DFT results

formula, case, theory, volume [Å³ per atom], experiment
gamma-GeTe, biaxially strained by +3% in the (001) plane, rVV10, 30, unstrained GeTe (Fm-3m): volume = 27.27 Å³/atom (diffraction)
hexagonal Pd2Ge, biaxially strained by -3% in the (0001) plane, HSE06, 15, -